DFT results

Q: What does r2SCAN ΔSCF with a full core hole give for the H3C–Si–O–Si(O)–NH2 surface dimer?
A: The Si 2p core-level shift of the left atom is 1.20 eV and the Si 2p CLS (right atom) is 1.95 eV.

Task: estimate the r2SCAN+rVV10 result for Li2BeS2 [P-4m2].
Answer: mass density 1.99 g cm⁻³, energy above the convex hull of competing phases 128 meV per atom and cohesive energy 3.93 eV/atom

Task: estimate the HSE06 hybrid DFT result for ScAlCS [P63mc].
Answer: calculated bandgap energy 1.3 eV

Task: estimate the r2SCAN meta-GGA result for ZrPd2Au [I4/mmm].
Answer: enthalpy of formation -0.8 eV/atom

Task: estimate the r2SCAN+rVV10 result for LaNiSi [P4/nmm] (NM calculation).
Answer: average volume per atom 20 Å³ per atom

Task: estimate the r2SCAN, of the electrons alone, at long wavelengths result for BiCd2O2(PO4) [Pna21].
Answer: refractive index 1.951 and optical birefringence 0.138

Task: estimate the r2SCAN meta-GGA result for Ti4As5 [P-3m1].
Answer: DOS at the Fermi level 0.442 per eV per atom

Task: estimate the HSE06 hybrid DFT result for PbZnF6 [R-3].
Answer: calculated bandgap energy 4.1 eV

Task: estimate the r2SCAN meta-GGA result for ScSn2 [I41/amd].
Answer: mass density 6.58 g cm⁻³, energy above the convex hull of competing phases 46 meV per atom, cohesive energy 3.94 eV/atom and DOS at the Fermi level 0.43 per eV per atom

Experimentally, LaCuSe2 (P21/c) has a volume of 23.06 Å³/atom (diffraction).
Task: estimate the r2SCAN meta-GGA result for LaCuSe2 [P21/c].
Answer: average volume per atom 23 Å³ per atom

Task: estimate the r2SCAN+rVV10, averaged at 300 K result for LiInO2 [Pna21].
Answer: direction-averaged hole mass 2.45 mₑ

Q: What does r2SCAN+D4 give for ScRhTe [F-43m]?
A: The mass density is 7.48 g cm⁻³ and the energy above the convex hull of competing phases is -82 meV per atom.

Q: What does r2SCAN+rVV10 give for LiCuTe [P63mc]?
A: The total magnetic moment per atom is 0.0 μB per atom.

Q: What does r2SCAN meta-GGA give for CeTaC2 [R-3m]?
A: The total magnetic moment per atom is 0.0 μB per atom.

Q: What does an optimally tuned hybrid (PBE-based, with a spin-orbit correction) give for Ac3SbSe3 [Cc]?
A: The calculated E_g,dir − E_g,fund (OT hybrid functional) is 0.00 eV.

Q: What does r2SCAN meta-GGA give for the (112) surface of TiIrGe [Pnma]?
A: The γ_surf is 1.7 J m⁻².

Task: estimate the VASP (PBEsol with hybrid band edges) result for CdTe:As (N_As = 10^17.6 cm⁻³, T_growth = 500 °C, anion share = 0.1) (remark: in holes, at the solubility limit).
Answer: log10 of the doping limit in cm⁻³ 16.68

Q: What does r2SCAN meta-GGA give for CsLiY2O4 [R-3m]?
A: The average volume per atom is 15 Å³ per atom.

Q: What does DFT (PBE) give for the (111) surface of CaAu [Pm-3m]?
A: The γ_surf is 0.7 J m⁻².

Q: What does BEEF-vdW give for Y2Ni2Sn [Immm]?
A: The enthalpy of formation is -0.6 eV/atom.

Measurements on Zn2P2S6 (C2/m) find an optical gap of 3.4 eV.
Task: estimate the HSE06 hybrid DFT result for Zn2P2S6 (zinc phosphorus trisulfide) [C2/m].
Answer: calculated bandgap energy 3.2 eV

Task: estimate the r2SCAN+rVV10 result for BaSrPtSb [F-43m] (remark: the magnetic order is undecided).
Answer: maximum local magnetic moment 0.09 μ_B, net magnetization 0.02 T, absolute spin polarisation at the Fermi level 26 % and energy of the lowest non-ferromagnetic order relative to the ferromagnetic state 1 meV per magnetic atom

Task: estimate the r2SCAN meta-GGA result for the (100) BaY2MgO5 surface [Immm].
Answer: γ_surf 1.3 J m⁻²

Task: estimate the r2SCAN+rVV10 result for BiRhS [P213].
Answer: total magnetic moment per atom 0.0 μB per atom

Q: What does r2SCAN meta-GGA give for CaThGe3 [Pmma]?
A: The average volume per atom is 24 Å³ per atom.

Q: What does VASP (PBEsol with hybrid band edges) give for silicon grown at 400 °C under a hydrogen partial pressure of 10^−3.5 bar with aluminum and arsenic concentrations of 10^16 and 10^18.1 cm⁻³ respectively?
A: The common logarithm of the number of holes per cubic centimeter is 3.112, the acceptor depth is 0.0327 eV, the log10 concentration at the solubility limit (at./cm³) is 14.28 and the dopant chemical potential relative to saturation is 0.115 eV.

Q: What does VASP (PBEsol) give for H in Pd with 10 ppm vacancies at 125 °C?
A: The migration energy E_m is 0.318 eV, the trap binding energy E_b is 0.182 eV, the common logarithm of the apparent Sieverts' law solubility coefficient in mol/(m³ √Pa) is 3.54 and the base-10 logarithm of the permeability coefficient in mol/(m s Pa^½) is -6.945.

Task: estimate the r2SCAN+rVV10 result for RbCoS2 [C2/c].
Answer: mass density 3.45 g cm⁻³, energy above the convex hull of competing phases 21 meV per atom and cohesive energy 3.82 eV/atom

In the lab, Na3VO4 (phase not stated) shows a formation enthalpy of -420.2 kcal/mol (298 K).
Q: What does r2SCAN meta-GGA give for Na3VO4 [Pmn21]?
A: The enthalpy of formation is -2.4 eV/atom.

Task: estimate the DFT code (r2SCAN, Freysoldt) result for threefold vacancy beside Sn and Y in HfO2, 5 nm on 2.6 nm of SiO2.
Answer: binding energy 1.29 eV, MW 2.25 V, base-10 logarithm of the retention time t_ret in s 7.46 and log10 erase time (s) -0.986

Task: estimate the r2SCAN+rVV10 result for the (001) LiRhSb surface [P4/nmm].
Answer: vacuum work function 3.4 eV

Q: What does our DFT code (r2SCAN) give for CuAlO2, doped with 10^20.53 cm⁻³ Mg, grown at 410 °C with anion share 0.62 and copper share 1 and 10^−1 bar of hydrogen, annealed at 410 °C (remark: hydrogen from H2 or its compound with the anion, whichever gives it the lower chemical potential)?
A: The dopant chemical potential relative to saturation is -0.402 eV.